Calculated properties

lime (CaO) by PBEsol => bulk modulus K 116 GPa [expt.: bulk modulus 111 GPa (300 K)]
3R-NbS2 by PBE+D3(BJ) => bulk modulus K 57 GPa [expt.: bulk modulus 57 GPa (3-layer polytype, powder X-ray diffraction in a diamond anvil cell to 14 GPa)]
ZnCd2CuO4 [P3m1, #156] by SevenNet-l3i5 (machine-learned potential) => bulk modulus K 109 GPa
ordered Lu3Ga0.5Al0.5C [P4/mmm, #123] by PET-OMat-S (machine-learned potential) => bulk modulus K 86 GPa
2H-WS2 by optB86b-vdW => bulk modulus K 59 GPa [expt.: bulk modulus 61 GPa]
Sn2Si [P3m1, #156] by GFN1-xTB (tight binding) => bulk modulus K 60 GPa
hcp Al by PBE => bulk modulus K 76 GPa [expt.: Al (Fm-3m): bulk modulus 75 GPa (pure, soft)]
ordered Sc0.5Al0.5YN2 [P-42m, #111] by PBE => bulk modulus K 130 GPa
NbAlN2 [R-3m, #166] by MACE-MPA-0 (machine-learned potential) => bulk modulus K 264 GPa
AlBi3O6 [R3, #146] by SevenNet-0 (machine-learned potential) => bulk modulus K 83 GPa
NbTiMo2 [Fm-3m] by PET-MAD-S 1.6 (machine-learned potential) => bulk modulus K 149 GPa
ordered Ge0.5Si0.5S2 [I-4, #82] by MACE-MPA-0+D3(BJ) (machine-learned potential) => bulk modulus K 32 GPa
ordered Si0.75Sn0.25 [P-4m2, #115] by GFN1-xTB (tight binding) => bulk modulus K 80 GPa
ScGaAlN3 [Imm2] by MACE-MPA-0 (machine-learned potential) => bulk modulus K 213 GPa
ordered Ba0.75Ca0.25H2 [Pm-3m, #221] by PBE => bulk modulus K 31 GPa
PtCoRuSi6 [Imm2, #44] by PET-OMat-S (machine-learned potential) => bulk modulus K 149 GPa
NaAlSSe [R3m] by PET-MAD-S 1.6 (machine-learned potential) => bulk modulus K 31 GPa
PtAl2 [Fm-3m, #225], keeping the Al2Cu lattice by PET-OMat-S (machine-learned potential) => bulk modulus K 181 GPa
ordered Si0.5Ge0.5 [P-6m2, #187] by PBE => bulk modulus K 74 GPa
Zn2CdMg3Se6 [P3m1, #156] by MACE-MPA-0 (machine-learned potential) => bulk modulus K 48 GPa
ordered AgAl0.5Ga0.5S2 [I-4, #82] by LDA => bulk modulus K 80 GPa
InSc2YAs4 [I4/mmm, #139] by PBEsol => bulk modulus K 82 GPa
HfAl2BaO6 [P4/mmm, #123] by MACE-MPA-0+D3(BJ) (machine-learned potential) => bulk modulus K 186 GPa
ordered Ga1.5Al1.5BiN2 [Cm, #8] by PET-OMat-S (machine-learned potential) => bulk modulus K 90 GPa
Ba2SrZr3O9 [P-3m1] by SevenNet-l3i5 (machine-learned potential) => bulk modulus K 150 GPa
WNbS4 [P-6m2, #187], keeping the NbWSe4 lattice by rVV10 => bulk modulus K 23 GPa
WTaC2 [P4/mmm, #123] by PBE => bulk modulus K 345 GPa
RuBiO3 [R3m, #160] by MACE-MPA-0 (machine-learned potential) => bulk modulus K 117 GPa
cubic RbGeI3 by PBE+SOC => bulk modulus K 18 GPa
HfSeS [P-3m1] by PBE+D3(BJ) => bulk modulus K 38 GPa
BiSb3Se6 [R3m] by PET-OMat-S+D3(BJ) (machine-learned potential) => bulk modulus K 41 GPa
ordered Sn0.5Ge0.25Si0.25O2 [I-4, #82] by SevenNet-0 (machine-learned potential) => bulk modulus K 180 GPa